| formula | symmetry | system | method | remark | magnetization M [μB per atom] | expt. |
|---|---|---|---|---|---|---|
| WTiV₂O₈ | Pm | under +3.6% shear between [010] and [001] | DFT (PBE) | - | 0.27 | - |
| Nb₃Co₃Ge₂Si | P6̄2m | - | DFT (PBE) | doubtful | 0.18 | - |
| NaGdSSe | R3m | biaxially strained by +3% in the (0001) plane | DFT (PBE) | - | 1.75 | - |
| NaMnO₂ | P1̄ | - | B3LYP | - | 0.00 | - |
| CdMn₂Te₃ | P3m1 | uniaxially strained by +2% along [0001] | DFT (PBE) | - | 0.00 | - |
| L12 MnPt₃ | - | - | DFT (PBEsol) | - | 1.06 | net moment 1.01 μB/atom (give or take 0.08, on a bulk sample) |
| Ru₂IrCo | P3m1 | ε_biax = +2% in the (0001) plane, all other strains zero | r2SCAN meta-GGA | - | 0.53 | - |
| Fe₂CoPd₂Ni | Amm2 | uniaxially strained by -1.5% along [010] | DFT (PBEsol) | - | 1.49 | - |
| hcp Co | P63/mmc | +1.2% biaxial strain in the (0001) plane | DFT-LDA | - | 1.53 | unstrained Co (P63/mmc): saturation moment per atom 1.7 μB (0 K) |
| Mo₃Fe₃Ge₂ | Pmmm | uniaxially strained by -3% along [100] | DFT (PBE) | - | 0.72 | - |
| NaCl-type NdS | - | - | HSE06 hybrid DFT | - | 1.62 | - |
| NiCu | Pm3̄m | - | WC | doubtful | 0.11 | - |
| RuCo₃Si₄ | R3 | biaxially strained by +2% in the (0001) plane | DFT-LDA | - | 0.00 | - |
| KPrH2 | P-3m1 | at 1.5 GPa | rev-vdW-DF2+U | - | 0.51 | - |
| NaY₂FeO₆ | R3̄ | uniaxially strained by +3% along [0001] | DFT-LDA | - | 0.30 | - |
| Mn2AuZn | P4/mmm | - | r2SCAN meta-GGA | - | 0.00 | - |
| DyAl | Pm-3m | - | DFT (PBEsol) | - | 2.36 | - |
| V6O13 | C2/m | -1.5% biaxial strain in the (001) plane | DFT (PBE) | - | 0.21 | - |
| Rb₂CrTlF₆ | Fm3̄m | - | vdW-DF-cx | - | 0.30 | - |
| Cr₂HfZrN₄ | P2/m | - | DFT (PBE) | - | 0.51 | - |
| Lu₃Mn₃Ga₂Si | P6̄ | biaxially strained by -2% in the (0001) plane | DFT (PBEsol) | - | 0.84 | - |
| RuFeBr₆ | - | 2D slab, isotropic in-plane strain of +0.8% | DFT (PBE) | - | 0.61 | - |
| Li₄CuCoO₄ | P2/m | biaxially strained by +0.5% in the (001) plane | DFT (PBE) | - | 0.20 | - |
| AgMnO₂ | P6₃/mmc | at the lattice parameters of AgNiO₂ | DFT (PBEsol) | - | 0.54 | - |